Simulation summary

r²SCAN+D3(BJ) run on TaWSe2Te2 in P3m1 finished: lattice parameter along the a axis = 3.491 Å, c-axis length = 13.55 Å
DFT-PBE run on FePd6Au in P4/mmm finished: lattice parameter along the a axis = 3.948 Å, c-axis length = 7.854 Å
DFT-PBE run on ScIn2GaO6 in R3, W substitutional on In (WIn) (site 2 of 2), site fraction 1/8 finished: lattice parameter along the a axis = 5.378 Å, c-axis length = 14.44 Å, mean distance between the dopant and its 6 nearest neighbours = 2.117 Å, ΔV_atom/V_atom = -0.049 %
DFT-r2SCAN run on Ta2NbVO10 in Pm, N substituting for O (site 2 of 10), 5% N finished: lattice parameter along the a axis = 3.910 Å, unit-cell parameter b = 3.804 Å, c-axis length = 12.72 Å, mean distance between the dopant and its 2 nearest neighbours = 2.019 Å, ΔV_atom/V_atom = 0.506 %
DFT-PBEsol run on GaAl2PAs2 in P3m1 finished: lattice parameter along the a axis = 3.964 Å, c-axis length = 9.698 Å
DFT-PBEsol run on Mn3Fe3Co2 in P-4m2 (remark: doubtful) finished: lattice parameter along the a axis = 3.956 Å, c-axis length = 5.613 Å
DFT-PBEsol run on SnCSi in P3m1 finished: lattice parameter along the a axis = 3.638 Å, c-axis length = 8.997 Å
DFT-PBEsol run on Cd2HgS3 in P3m1 finished: lattice parameter along the a axis = 4.143 Å, c-axis length = 20.22 Å
DFT (LDA) run on Hf2WTiO8 in Cmmm finished: lattice parameter along the a axis = 6.638 Å, unit-cell parameter b = 6.729 Å, c-axis length = 6.131 Å
DFT-PBE run on ordered Cd0.5Zn0.5Se in Pmc21 finished: lattice parameter along the a axis = 4.192 Å, unit-cell parameter b = 7.326 Å, c-axis length = 6.906 Å
DFT-PBEsol run on rammelsbergite (NiAs2) in Pnnm, Cu substituting for Ni, 1 in 8 finished: lattice parameter along the a axis = 4.673 Å, unit-cell parameter b = 5.773 Å, c-axis length = 3.600 Å, mean distance between the dopant and its 6 nearest neighbours = 2.425 Å, ΔV_atom/V_atom = 1.237 %
DFT-PBE run on Sr2HfO4 in Pbam, Ca substitutional on Sr (CaSr), site fraction 1/8 finished: lattice parameter along the a axis = 6.045 Å, unit-cell parameter b = 10.30 Å, c-axis length = 3.359 Å, mean distance between the dopant and its 7 nearest neighbours = 2.529 Å, ΔV_atom/V_atom = -1.355 %
DFT-PBEsol run on CdSnSb2 in I-42d, under +0.75% of biaxial strain in the (001) plane finished: lattice parameter along the a axis = 6.545 Å
DFT-PBE run on LaYAl2O6 in R32, Zr substituting for Y, 1 in 4 finished: lattice parameter along the a axis = 5.351 Å, c-axis length = 13.03 Å, mean distance between the dopant and its 3 nearest neighbours = 2.197 Å, ΔV_atom/V_atom = -0.202 %
PBE+D3(BJ) run on YOI in P4/nmm finished: lattice parameter along the a axis = 3.914 Å, c-axis length = 9.112 Å, volumetric mass density = 5.515 g cm⁻³, mean nearest-neighbor separation = 2.612 Å, average layer-to-layer distance = 9.112 Å; vs experiment: a = 3.93 Å
DFT-PBEsol run on IrRhCu6 in P-6m2 finished: lattice parameter along the a axis = 5.166 Å, c-axis length = 4.181 Å
DFT-PBEsol run on Ge2Si3C3Sn2 in P3m1, Al substituting for Ge (4-fold site), 25% Al finished: lattice parameter along the a axis = 3.557 Å, c-axis length = 15.17 Å, mean distance between the dopant and its 4 nearest neighbours = 2.427 Å, ΔV_atom/V_atom = 0.065 %
DFT-PBEsol run on LiBeAs in P4/nmm, P substitutional on As (PAs), site fraction 1/8 finished: lattice parameter along the a axis = 3.711 Å, c-axis length = 6.159 Å, mean distance between the dopant and its 4 nearest neighbours = 2.237 Å, ΔV_atom/V_atom = -1.237 %
DFT-PBEsol run on Si6ON7 in Pm, well-separated dopants finished: lattice parameter along the a axis = 7.530 Å, unit-cell parameter b = 5.753 Å, c-axis length = 7.627 Å, closest separation of the O atom pair = 4.701 Å
DFT-PBEsol run on BiNbTe4 in Imma finished: lattice parameter along the a axis = 7.477 Å, unit-cell parameter b = 8.709 Å, c-axis length = 11.89 Å, volumetric mass density = 6.967 g cm⁻³, mean nearest-neighbor separation = 2.835 Å, minimum interatomic distance = 2.788 Å
DFT-PBEsol run on Co2Pd in Immm finished: lattice parameter along the a axis = 2.590 Å, unit-cell parameter b = 3.500 Å, c-axis length = 7.929 Å
DFT (LDA) run on GeSiO4 in P-421m, Sb substituting for Ge, 1 in 4 finished: lattice parameter along the a axis = 4.338 Å, c-axis length = 5.687 Å, mean distance between the dopant and its 6 nearest neighbours = 2.036 Å, ΔV_atom/V_atom = 5.743 %
DFT-PBE run on ordered Hf0.5Ti0.5C in R-3m, Mg substitutional on Ti (MgTi), site fraction 1/7 finished: lattice parameter along the a axis = 3.205 Å, c-axis length = 15.54 Å, mean distance between the dopant and its 6 nearest neighbours = 2.306 Å, ΔV_atom/V_atom = 1.154 %
DFT-r2SCAN run on RbAu in Pm-3m, Ba substitutional on Rb (BaRb), dopant: Ba, 3.7% finished: lattice parameter along the a axis = 4.094 Å, mean distance between the dopant and its 8 nearest neighbours = 3.325 Å, ΔV_atom/V_atom = -0.419 %